Simulation summary

cubic ceria | BLYP | mean atomic volume 14.1 Å³ per atom; vs measured: volume 13.20 Å³/atom (diffraction)
Bi4Si3O12 (bismuth orthosilicate) [#220] | r2SCAN+rVV10 | mean atomic volume 14.1 Å³ per atom; vs measured: volume 14.38 Å³/atom (diffraction)
NbMn2 Laves phase | MS2 | mean atomic volume 13.5 Å³ per atom
CsPbI2Br [#62] | PBEsol | mean atomic volume 43.9 Å³ per atom; vs measured: CsPbI2Br (P21/m): volume 48.16 Å³/atom (295 K, diffraction)
A15 Cr3Ga | optB88-vdW | mean atomic volume 12.0 Å³ per atom; vs measured: volume 12.58 Å³/atom (diffraction)
double perovskite barium nickel tungstate | BLYP | mean atomic volume 14.0 Å³ per atom; vs measured: volume 13.12 Å³/atom (diffraction)
Au2HfAl [#225] | PBE+D3 | mean atomic volume 17.6 Å³ per atom
fcc platinum | LDA | mean atomic volume 14.8 Å³ per atom; vs measured: volume 15.09 Å³/atom (diffraction)
Na3Sn2ClF6 [#167] | revPBE+D3 | mean atomic volume 17.4 Å³ per atom
cubic GeTe [Fm-3m] | r2SCAN+D3 | mean atomic volume 26.2 Å³ per atom; vs measured: volume 26.81 Å³/atom (diffraction)
K2Mo3O10 (potassium trimolybdate) [#15] | r2SCAN+D4 | mean atomic volume 15.9 Å³ per atom; vs measured: volume 16.02 Å³/atom (diffraction)
Ti2Ag [#139] | PET-MAD (a learned potential that was trained on r2SCAN), at its own relaxed structure and not DFT's | mean atomic volume 17.1 Å³ per atom
wurtzite copper hydride | rev-vdW-DF2 | mean atomic volume 8.0 Å³ per atom; vs measured: volume 8.36 Å³/atom (diffraction)
AlB2-type terbium diboride | PBEsol | mean atomic volume 12.0 Å³ per atom; vs measured: volume 12.20 Å³/atom (diffraction)
gamma-CsPbI3 [Pnma] | optB88-vdW | mean atomic volume 47.1 Å³ per atom; vs measured: volume 44.39 Å³/atom (293 K, diffraction)
PbBiO2Cl [Cmcm] | SCAN | mean atomic volume 19.5 Å³ per atom; vs measured: volume 19.49 Å³/atom (diffraction)
Ba2BiInS5 [#36] | r2SCAN | mean atomic volume 27.8 Å³ per atom; vs measured: volume 27.36 Å³/atom (293 K, diffraction)
PbCrO4 [P21/c] | r2SCANh | mean atomic volume 14.6 Å³ per atom; vs measured: volume 14.67 Å³/atom (diffraction)
FeSi-type osmium monosilicide [#198] | revTPSS | mean atomic volume 13.2 Å³ per atom; vs measured: volume 13.22 Å³/atom (diffraction)
Zr2Ag [#139] | PET-OMat (a learned potential that was trained on PBE), at its own relaxed structure and not DFT's | mean atomic volume 21.5 Å³ per atom; vs measured: volume 21.08 Å³/atom (diffraction)
Rb3Sb2Br9 [P-3m1] | r2SCAN0 | mean atomic volume 37.0 Å³ per atom; vs measured: volume 37.89 Å³/atom (diffraction)
ferroelectric lithium niobate | LAK | mean atomic volume 10.8 Å³ per atom; vs measured: volume 10.62 Å³/atom (293 K, diffraction)
PbCuAsS3 [#31] | r2SCANh | mean atomic volume 23.1 Å³ per atom; vs measured: volume 22.44 Å³/atom (diffraction)
diaspore (aluminum oxyhydroxide) [#62] | r2SCAN, at 300 K with vibrations | mean atomic volume 7.4 Å³ per atom; vs measured: volume 7.37 Å³/atom (diffraction)